Within LAK, AuAlTe2 (R3m) is found to have a density of electronic states g(E) within roughly 0.2 eV on either side of the Fermi level of 0.175 states/eV per atom and an average band velocity magnitude at E_F of 3.788 10⁵ m/s.
Within DFT (LDA), Pt3PdGe2Si2 (Pm) (ε_[001] = +0.8%, uniaxial) is found to have a density of electronic states g(E) within roughly 0.2 eV on either side of the Fermi level of 0.262 states/eV per atom.
SrMn2BiO6 (I4mm) (-2.4% uniaxial strain along [100]) was studied in DFT (r2SCAN), where its density of electronic states g(E) within roughly 0.2 eV on either side of the Fermi level equals 0.111 states/eV per atom, its spin polarization near E_F equals 100 %, its largest atomic spin magnetic moment equals 2.962 μ_B, its strain energy per atom equals 5.193 meV atom⁻¹ and its uniaxial stress (+ tensile, − compressive) equals -6.252 GPa.
TiAl3N4 (Pm) was studied in DFT-PBEsol, where its density of electronic states g(E) within roughly 0.2 eV on either side of the Fermi level equals 0.334 states/eV per atom, its spin polarization near E_F equals 78.35 % and its largest atomic spin magnetic moment equals 0.691 μ_B.
FeAs (P63/mmc) was studied in DFT-PBEsol (remark: not the ground state), where its density of electronic states g(E) within roughly 0.2 eV on either side of the Fermi level equals 0.973 states/eV per atom, its average band velocity magnitude at E_F equals 3.022 10⁵ m/s, its spin polarization near E_F equals -36.81 % and its largest atomic spin magnetic moment equals 1.105 μ_B. In the lab, FeAs (orthorhombic MnP-type, Pnma) shows an ordered moment of 0.5 μB (powder, for Fe, 12 K, neutron diffraction).
NaHgH3 (Pm-3m) was studied in DFT-PBE, where its density of electronic states g(E) within roughly 0.2 eV on either side of the Fermi level equals 0.114 states/eV per atom.
Na2PdAgF6 (Fm-3m) was studied in rev-vdW-DF2, where its density of electronic states g(E) within roughly 0.2 eV on either side of the Fermi level equals 0.365 states/eV per atom.
In (I4/mmm) was studied in PBE+D3(BJ), where its density of electronic states g(E) within roughly 0.2 eV on either side of the Fermi level equals 0.436 states/eV per atom and its average band velocity magnitude at E_F equals 15.17 10⁵ m/s.
Hf2ZrSe4Te2 (C2/m) was studied in PBE+D3(BJ), where its density of electronic states g(E) within roughly 0.2 eV on either side of the Fermi level equals 0.172 states/eV per atom.
ordered Hf0.25Zr0.75N (C2/m) (ε_[100] = -3%, uniaxial) was studied in DFT-PBE, where its density of electronic states g(E) within roughly 0.2 eV on either side of the Fermi level equals 0.319 states/eV per atom, its strain energy per atom equals 11.18 meV atom⁻¹ and its uniaxial stress (+ tensile, − compressive) equals -9.809 GPa.
TiMoC (P3m1) was studied in DFT (r2SCAN), where its density of electronic states g(E) within roughly 0.2 eV on either side of the Fermi level equals 0.458 states/eV per atom and its average band velocity magnitude at E_F equals 2.047 10⁵ m/s.
AlAg (Pm-3m) was studied in SCAN, where its density of electronic states g(E) within roughly 0.2 eV on either side of the Fermi level equals 0.412 states/eV per atom and its average band velocity magnitude at E_F equals 8.629 10⁵ m/s.
Mg4PbSi (R3m) was studied in r²SCAN+rVV10, where its density of electronic states g(E) within roughly 0.2 eV on either side of the Fermi level equals 0.304 states/eV per atom.
In2AlBi3 (P3m1) (at the lattice parameters of In2AlSb3) was studied in rSCAN, where its density of electronic states g(E) within roughly 0.2 eV on either side of the Fermi level equals 0.023 states/eV per atom.
CdMnO2 (R-3m) was studied in DFT-PBE (remark: not the ground state; doubtful), where its density of electronic states g(E) within roughly 0.2 eV on either side of the Fermi level equals 0.162 states/eV per atom and its spin polarization near E_F equals 84.33 %.
NiAs-type PtSn (P63/mmc) (ε_[1-100] = +1%, uniaxial) was studied in DFT-PBEsol, where its density of electronic states g(E) within roughly 0.2 eV on either side of the Fermi level equals 0.367 states/eV per atom, its average band velocity magnitude at E_F equals 9.699 10⁵ m/s, its strain energy per atom equals 0.479 meV atom⁻¹ and its uniaxial stress (+ tensile, − compressive) equals 0.794 GPa.
Within DFT-PBEsol, LaReSbBi (I4/mmm) is found to have a density of electronic states g(E) within roughly 0.2 eV on either side of the Fermi level of 0.768 states/eV per atom.
L12 YIn3 was studied in optB88-vdW, where its density of electronic states g(E) within roughly 0.2 eV on either side of the Fermi level equals 0.464 states/eV per atom, its polycrystalline shear modulus in the Voigt-Reuss-Hill approximation equals 24.01 GPa, its Hill-averaged Young's modulus equals 62.92 GPa, its elastic stiffness constant C11 equals 84.85 GPa, its elastic stiffness constant C12 equals 40.47 GPa and its elastic stiffness constant C44 equals 25.31 GPa.
RbCuAlN2 (P-4m2) (biaxial ε_∥ = +1%, (001) plane) was studied in DFT (LDA), where its density of electronic states g(E) within roughly 0.2 eV on either side of the Fermi level equals 0.656 states/eV per atom and its largest atomic spin magnetic moment equals 0.000 μ_B.
ordered GaSb0.5As1.5 (Imm2) was studied in DFT-PBE, where its density of electronic states g(E) within roughly 0.2 eV on either side of the Fermi level equals 0.200 states/eV per atom.
ordered MnP0.5As0.5 (Pmc21) (+1.5% biaxial strain in (001), no Poisson relaxation) was studied in DFT-PBE, where its density of electronic states g(E) within roughly 0.2 eV on either side of the Fermi level equals 0.521 states/eV per atom, its spin polarization near E_F equals -46.95 %, its largest atomic spin magnetic moment equals 1.779 μ_B and its average in-plane normal stress (+ tensile, − compressive) equals 4.656 GPa.
Rb2SbBr6 (Fm-3m) (-2% biaxial strain in the (001) plane) was studied in RPBE, where its density of electronic states g(E) within roughly 0.2 eV on either side of the Fermi level equals 0.320 states/eV per atom.
A 2D sheet of SnSeTe was studied in DFT (LDA), where its density of electronic states g(E) within roughly 0.2 eV on either side of the Fermi level equals 0.406 states/eV per atom.
Ba2Hg3As2O2 (I4/mmm) was studied in DFT (r2SCAN) (remark: doubtful), where its density of electronic states g(E) within roughly 0.2 eV on either side of the Fermi level equals 0.080 states/eV per atom.